triclinic Cs7 Ga1 Se16 Zn12 (space group P1, triclinic) / r2SCAN+rVV10 / net moment 0.0 μB per atom
monoclinic Cs1 Sc4 Se6 (space group C2/m, monoclinic) / DFT (r2SCAN) / shear modulus 27 GPa / Young's modulus 68 GPa
rhombohedral Ca1 O12 S3 Sn1 (space group R3c, rhombohedral) / r2SCANh / net moment 0.0 μB per atom
Er2Pt2O7 (space group Fd-3m) / DFT (r2SCAN) / density 10.72 g/cm³ / energy above competing phases -143 meV/atom
Mg2InVN4 (space group I-42m) / r2SCAN+rVV10 / net moment 0.0 μB per atom
Pd5AlTe2 (space group I4/mmm) / DFT (r2SCAN) / energy of formation -0.4 eV per atom
chalcopyrite CdSnP2 (space group I-42d) / QSGW with the vertex / band gap by QSGW with the vertex 1.20 eV / least direct gap by QSGW with the vertex 1.20 eV [measured: band gap 1.17 eV, band gap 1.17 eV (chalcopyrite, 298 K, direct)]
LiSrBiMoO6 (space group P21/m), (012) surface / DFT (r2SCAN) / surface energy 0.5 J/m²
Be8BCl3F16 (space group Pmm2) / hybrid DFT (HSE06) / calculated band gap 6.4 eV
rhombohedral Cl10 Mo6 S14 Zn1 (space group R3m, rhombohedral) / hybrid DFT (HSE06) / calculated band gap 3.0 eV
tetragonal Ga1 In1 Li2 Te4 (space group I-4, tetragonal), Te vacancy defect (VTe) / the study of a defect in DD-RSH-CAM (with r2SCAN+rVV10's lattice and size correction) / defect's donor level by DD-RSH-CAM, below the conduction-band bottom 1.94 eV / defect's acceptor level by DD-RSH-CAM, above the valence-band top 2.08 eV / distance of the anion vacancy's deepest level from a band edge, by DD-RSH-CAM 0.96 eV
tetragonal Al1 La2 Rh4 Sc1 (space group I4/mmm, tetragonal) / DFT (r2SCAN) / shear modulus 20 GPa / Young's modulus 57 GPa
(210) cubic Ba1 Mo1 Na1 O6 Sc1 surface (space group F-43m, cubic) / DFT (r2SCAN) / surface energy 1.1 J/m²
AlSe (space group R3m) / r2SCAN+rVV10 / energy of formation -0.8 eV per atom
monoclinic Os1 P4 Si2 (space group Cc, monoclinic) / DFT (r2SCAN) / calculated band gap 1.1 eV
Ir2GaGe2 (space group P-4c2) / DFT (r2SCAN) / net moment 0.0 μB per atom
orthorhombic Al1 In4 N5 (space group C222_1, orthorhombic) / DFT (r2SCAN) / density 6.41 g/cm³ / energy above competing phases 43 meV/atom / cohesive energy 4.08 eV/atom
monoclinic O3 Sb1 Y1 (space group P2_1/c, monoclinic) / DFT (r2SCAN) / bulk modulus 34 GPa
(0001) rhombohedral Ba1 Cu2 Ga1 surface (space group R-3m, rhombohedral), another cut / DFT-PBEsol / surface energy 0.8 J/m²
rhombohedral As2 Cs1 Pa1 (space group R-3m, rhombohedral) / r2SCAN+rVV10 / density 6.51 g/cm³ / energy above competing phases -52 meV/atom / cohesive energy 4.43 eV/atom
orthorhombic perrhenic anhydride (space group Cmc2_1, orthorhombic) / DFT (r2SCAN) / energy of formation -1.6 eV per atom [measured: Re2O7 (P212121): formation enthalpy -1240.1 kJ/mol (298 K)]
Rh3Au3Zn4 (space group Pmma) / DFT (r2SCAN) / volume 15 Å³ per atom
(10-11) niobium germanium carbide MAX phase surface (space group P6_3/mmc, hexagonal) / DFT (r2SCAN) / surface energy 2.1 J/m²
monoclinic In2 Se7 Y4 (space group P2_1/m, monoclinic) / G0W0 with spin-orbit coupling / calculated band gap 1.6 eV
(010) orthorhombic Hf1 O5 Sr2 Zn1 surface (space group Ima2, orthorhombic) / DFT (r2SCAN) / surface energy 1.1 J/m²
monoclinic Al2 Be1 O6 Si1 (space group P2_1/c, monoclinic) / DFT (r2SCAN) / energy of formation -3.1 eV per atom
cubic Ga1 Pt1 Se1 (space group P2_13, cubic) / r2SCAN+rVV10 / density 10.20 g/cm³ / energy above competing phases 160 meV/atom / cohesive energy 4.41 eV/atom / states at Fermi level 0.70 per eV per atom
(01-12) rhombohedral scandium sesquioxide surface (space group R-3c, rhombohedral) / DFT (r2SCAN) / ionization potential 5.6 eV
cubic Al1 Fe1 Ru1 Ta1 (space group F-43m, cubic) / DFT (r2SCAN) / density 11.09 g/cm³ / energy above competing phases 31 meV/atom / cohesive energy 6.16 eV/atom
Y2CoSiI2 (space group R3m) / DFT (r2SCAN) / bulk modulus 23 GPa
monoclinic diyttrium triselenide (space group C2/c, monoclinic) / r2SCAN+rVV10 / density 4.83 g/cm³ / energy above competing phases 24 meV/atom / cohesive energy 5.52 eV/atom [measured: Y2Se3 (Fddd): density 5.13 g/cm³]
cubic Al1 Ir4 Os4 Ta4 Zn3 (space group P-43m, cubic) / DFT (r2SCAN) / net moment 0.0 μB per atom